First-principles data

We ran r2SCAN on ordered In$_{0.4}$Ga$_{0.4}$Al$_{0.2}$Sb (space group I$\bar{4}$m2) and found that its V/N is 31.4 Å3/atom.
We ran SevenNet-l3i5 (machine-learned potential) on RhPdP (space group P4/nmm) and found that its lowest Γ-point phonon frequency excluding acoustic modes (imaginary reported as negative) is 50.83 cm-1.
When C$_{6}$H$_{2}$F$_{4}$ (tetrafluorobenzene) (space group P2$_{1}$/c) (at 2 GPa) is calculated with rVV10, the V/N is 9.8 Å3/atom. In experiments on C6H2F4 (P21/c) at ambient pressure, the volume is 11.81 Å³/atom (173 K, diffraction).
When Fe$_{2}$Au$_{6}$Ni (space group C2/m) is calculated with MACE-MPA-0 (machine-learned potential), the V/N is 16.1 Å3/atom.
When TaWS$_{2}$Se$_{2}$ (space group P$\bar{3}$m1) is calculated with rVV10, the DOS within ~0.4 eV of E$_{F}$ is 0.357 states/eV per atom, the Hill shear modulus is 30.08 GPa, the Young's modulus (Voigt–Reuss–Hill average) is 76.20 GPa, the single-crystal elastic constant C11 is 180.5 GPa, the single-crystal elastic constant C12 is 52.64 GPa and the single-crystal elastic constant C13 is 10.63 GPa.
When Ba3CaO4 (space group Cmmm) is calculated with PBEsol, the Hill shear modulus is 40.84 GPa, the Young's modulus (Voigt–Reuss–Hill average) is 105.2 GPa, the Poisson's ratio (Voigt–Reuss–Hill average) is 0.288, the aggregate compressional wave velocity V$_{P}$ is 4.920 km s⁻¹ and the transverse acoustic velocity v$_{T}$ in polycrystalline form is 2.686 km s⁻¹.
We ran PBEsol on BC8 carbon and found that its structural energy difference relative to the C2/m form is 506.8 meV per atom.
We ran PET-OMAD-S (machine-learned potential) on AuCuBr$_{6}$ (space group P3) and found that its B$_{0}$ is 23 GPa.
When ordered PbHf$_{0.5}$Zr$_{0.5}$O$_{3}$ (space group P4/mmm) is calculated with r2SCAN (remark: doubtful), the average electron effective mass is 0.29 mₑ.
We ran PBEsol+DMFT on FeZnTi$_{2}$O$_{6}$ (space group R3) and found that its maximum dynamically screened moment of a d shell in the paramagnetic state is 3.810 μ_B and its largest instantaneous d-shell magnetic moment is 3.842 μ_B.
When HfMo$_{2}$ (space group Fd$\bar{3}$m) is calculated with PBEsol, the V/N is 17.5 Å3/atom. In the lab, it shows a volume of 17.90 Å³/atom (diffraction).
When Ge$_{2}$CdO$_{2}$I$_{2}$ (space group C2/m) is calculated with rVV10 (remark: without LO-TO splitting), the ω$_{max}$(Γ) is 491 cm-1.
When 2H-niobium disulphide (space group P6$_{3}$/mmc) is calculated with rev-vdW-DF2, the DOS within ~0.2 eV of E$_{F}$ is 0.902 states/eV per atom.
When Sb$_{3}$Ga$_{3}$N$_{5}$As (space group P3m1) (+0.5% isotropic strain within the (0001) plane) is calculated with N12, the DOS within ~0.4 eV of E$_{F}$ is 0.239 states/eV per atom.
When YPtAlGe (space group Cmcm) (-3% isotropic strain within the (001) plane) is calculated with PBEsol, the V/N is 18.4 Å3/atom.
We ran PET-OMat-S+D3(BJ) (machine-learned potential) on ordered BiSbS$_{0.5}$Te$_{2.5}$ (space group R3m) (uniaxial strain ∥ [11$\bar{2}$0]: +1%) and found that its strain energy is 0.378 meV per atom and its longitudinal stress in uniaxial tension (+) or compression (−) is 0.379 GPa.
When C$_{3}$H$_{3}$N$_{7}$S$_{3}$ (space group P$\bar{1}$) is calculated with rVV10, the V/N is 13.4 Å3/atom.
When Pb$_{2}$CdSnTe$_{4}$ (space group I4/mmm) is calculated with PET-MAD-S 1.6 (machine-learned potential), the V/N is 32.7 Å3/atom.
When B1 rubidium hydride is calculated with PBEsol, the Poisson's ratio (Voigt–Reuss–Hill average) is 0.205, the aggregate compressional wave velocity V$_{P}$ is 2.986 km s⁻¹, the transverse acoustic velocity v$_{T}$ in polycrystalline form is 1.818 km s⁻¹ and the Debye temperature Θ$_{D}$ from the average sound velocity is 201.8 K.
When Sr2VNbO6 (space group C2/m) (spins ferromagnetic) is calculated with PBEsol, the B$_{0}$ is 156 GPa.
When ordered In$_{0.5}$Ga$_{0.5}$N (space group Pmc2$_{1}$) is calculated with PET-OMAD-S (machine-learned potential), the Debye temperature Θ$_{D}$ from the average sound velocity is 461.7 K.
We ran PBEsol on TlAlPo$_{2}$ (space group I4/mcm) (+1.5% isotropic strain within the (001) plane) (remark: doubtful: the gap is so narrow that the bands may be crossed or inverted) and found that its theoretical E$_{gap}$ is 0.09 eV.
When CoCu$_{3}$ (space group P4/nmm) is calculated with PBEsol, the Poisson's ratio (Voigt–Reuss–Hill average) is 0.326, the aggregate compressional wave velocity V$_{P}$ is 5.418 km s⁻¹, the transverse acoustic velocity v$_{T}$ in polycrystalline form is 2.755 km s⁻¹ and the Debye temperature Θ$_{D}$ from the average sound velocity is 412.2 K.
When HgGaAlSe$_{3}$Te (space group P1) is calculated with PBEsol, the Debye temperature Θ$_{D}$ from the average sound velocity is 199.5 K.
We ran r2SCAN on CrIr$_{3}$ (space group P6$_{3}$/mmc) (uniaxial strain ∥ [0001]: +1.5%) and found that its magnetic moment is 0.24 Bohr magnetons per atom.
When PtNi7 (space group P-6m2) is calculated with EAM (force field), the B$_{0}$ is 186 GPa.
When Sb$_{3}$N$_{5}$ (space group C2/c) is calculated with PBEsol+D3 (remark: doubtful: the gap is so narrow that the bands may be crossed or inverted), the theoretical E$_{gap}$ is 0.09 eV.
When Rh$_{8}$Au (space group I4/mmm) (-1% isotropic strain within the (001) plane) is calculated with PBEsol, the DOS within ~0.2 eV of E$_{F}$ is 1.552 states/eV per atom, the strain energy is 3.621 meV per atom and the direction-averaged in-plane stress σ$_{ip}$ (positive for tension) is -4.319 GPa.
We ran WC on Ru$_{3}$CoPtNi (space group P4mm) (using the Fe$_{3}$CoPtNi cell parameters) and found that its magnetic moment is 0.22 Bohr magnetons per atom.
We ran rMS-RPBEl on MgZnInAl$_{2}$ (space group I4mm) and found that its DOS within ~0.2 eV of E$_{F}$ is 0.251 states/eV per atom.
We ran r²SCAN+rVV10 on FeNb2S6 (space group Cm) (+0.8% uniaxial strain along [010]) and found that its V/N is 18.4 Å3/atom.
When Ta2MoAl7Co (space group Cm) is calculated with r2SCAN, the V/N is 15.0 Å3/atom.